r2SCAN+rVV10 run on Sb2Te3 (Pnma) finished: computed direct gap E_g,dir = 0.793 eV
PBE0 run on GaInN2 (R-3m, no. 166) finished: computed direct gap E_g,dir = 2.322 eV [experiment: In0.5Ga0.5N (alloy, wurtzite, P63mc): band gap 1.75 eV (film, 295 K, optical absorption)]
HSE06@PBE run on ZnSnO3 (C2/m), (100) surface, 12.6 Å film finished: computed direct gap E_g,dir = 2.260 eV [experiment: bulk ZnSnO3 (R-3): optical gap 3.7 eV (at an unstated temperature, by optical absorption)]
HSE06@PBE run on boron nitride (Fmm2, no. 42), two-dimensional (2D) nanosheet, 2 layers thick finished: computed direct gap E_g,dir = 5.733 eV [experiment: BN (hexagonal (layered), P63/mmc): smallest direct gap 6.42 eV (film, 300 K, photocurrent excitation spectroscopy)]
optB88-vdW run on SeTe3W2 (Pm, no. 6), two-dimensional (2D) nanosheet, 1L (remark: doubtful: the gap is so narrow that the bands may be crossed or inverted) finished: computed direct gap E_g,dir = 0.107 eV
DFT (r2SCAN) run on Sn2PtS3Se3 (Cm) finished: computed direct gap E_g,dir = 1.455 eV
HSE06@PBE run on HgMgS2 (R3m, no. 160) finished: computed direct gap E_g,dir = 1.614 eV
DFT (PBEsol) run on C4PdPtRb4 (C2/m, no. 12), (010) face, 10.7 Å thick film finished: computed direct gap E_g,dir = 1.047 eV
HSE06@PBE run on BeCd4Se2Te3 (Cm), (010) surface, 4.3 Å film finished: computed direct gap E_g,dir = 2.858 eV
GLLB-SC run on platinum(II) sulfide (P42/mmc, no. 131), (101) face, 15.1 Å thick film finished: computed direct gap E_g,dir = 1.127 eV [experiment: bulk PtS (P42/mmc): band gap 1.4 eV (powder, diffuse reflectance)]
HSE06@PBE run on zinc-blende InP (F-43m), (110) surface, 16.9 Å film finished: computed direct gap E_g,dir = 1.478 eV [experiment: bulk InP (F-43m): band gap 1.35 eV (300 K)]
r2SCAN0+D4 run on MgCdZn2O4 (Amm2) finished: computed direct gap E_g,dir = 3.205 eV
DFT (r2SCAN) run on zircon-type lanthanum vanadate finished: computed direct gap E_g,dir = 3.389 eV
DFT (PBEsol) run on Al2GaSb3 (P3m1, no. 156), (11-20) face, 8.7 Å thick film finished: computed direct gap E_g,dir = 1.049 eV
hybrid DFT (HSE06) run on beta-copper(I) tetraiodomercurate(II) finished: computed direct gap E_g,dir = 1.700 eV [experiment: Cu2HgI4 (I-42m): band gap 1.96 eV (film, optical measurement)]
DFT (PBEsol) run on rosiaite-type strontium metaantimonate, (10-11) face, 7.0 Å thick film finished: computed direct gap E_g,dir = 2.290 eV
GLLB-SC run on wurtzite gallium arsenide, (11-20) face, 10.0 Å thick film finished: computed direct gap E_g,dir = 2.265 eV [experiment: bulk GaAs (F-43m): band gap 1.42 eV (300 K, bulk)]
hybrid DFT (HSE06) run on bronze-phase titanium dioxide, (110) face, 10.7 Å thick film finished: computed direct gap E_g,dir = 4.396 eV [experiment: bulk TiO2 (anatase, I41/amd): smallest direct gap 3.5 eV]
rev-vdW-DF2 run on HfS4Sn (Imma, no. 74), (110) face, 7.7 Å thick film finished: computed direct gap E_g,dir = 0.903 eV
DFT (PBEsol) run on CuPt-ordered AlAs2Ga (R3m, no. 160) finished: computed direct gap E_g,dir = 0.815 eV
HSE06@PBE run on silicon nitride, (0001) thin film, ~7 Å thick finished: computed direct gap E_g,dir = 3.341 eV
DFT (PBEsol) run on Ge3Si2Sn (I-4m2, no. 119), (100) face, 8.1 Å thick hydrogen-passivated film finished: computed direct gap E_g,dir = 0.800 eV
PBE0@PBE run on moganite (silica), (001) face, 3.4 Å thick film finished: computed direct gap E_g,dir = 7.635 eV [experiment: bulk SiO2 (P42/mnm): optical gap 8.75 eV (single crystal, 290 K, optical absorption threshold)]
DFT (PBEsol) run on SrGaAl2As (P3m1), (11-20) surface, 4.2 Å film finished: computed direct gap E_g,dir = 0.652 eV
RPBE run on zinc-blende aluminum nitride, (110) face, 6.2 Å thick film finished: computed direct gap E_g,dir = 2.648 eV [experiment: AlN (F-43m): smallest direct gap 5.93 eV (film, spectroscopic ellipsometry)]
DFT (r2SCAN) run on monoclinic hafnium oxide, (010) face, 7.7 Å thick film finished: computed direct gap E_g,dir = 2.356 eV [experiment: bulk HfO2 (monoclinic, P21/c): smallest direct gap 5.61 eV (powder, 300 K, diffuse reflectance)]
HSE06@PBE run on Ge2N4Si (P21/m, no. 11), (010) face, 7.6 Å thick film finished: computed direct gap E_g,dir = 2.100 eV
r2SCAN0 run on zirconium titanate (Pmma, no. 51), (100) face, 5.8 Å thick film finished: computed direct gap E_g,dir = 5.249 eV [experiment: bulk ZrTiO4 (alloy, Pbcn): band gap 3.65 eV (diffuse reflectance at room temperature)]
rSCAN run on Hf2S6Ti (C2/m, no. 12), two-dimensional (2D) nanosheet, 2 layers thick finished: computed direct gap E_g,dir = 0.835 eV
PW91 run on Al2As5GaIn2 (Cm, no. 8), (010) face, 8.3 Å thick film finished: computed direct gap E_g,dir = 1.409 eV
rev-vdW-DF2 run on HfTiN2Cl2 (Pmm2), sheet, 1 layer finished: computed direct gap E_g,dir = 1.023 eV
HSE06@PBE run on MgZnO2 (Pmc21) finished: computed direct gap E_g,dir = 3.873 eV [experiment: MgZnO2 (alloy, P63mc): band gap 4.5 eV (film)]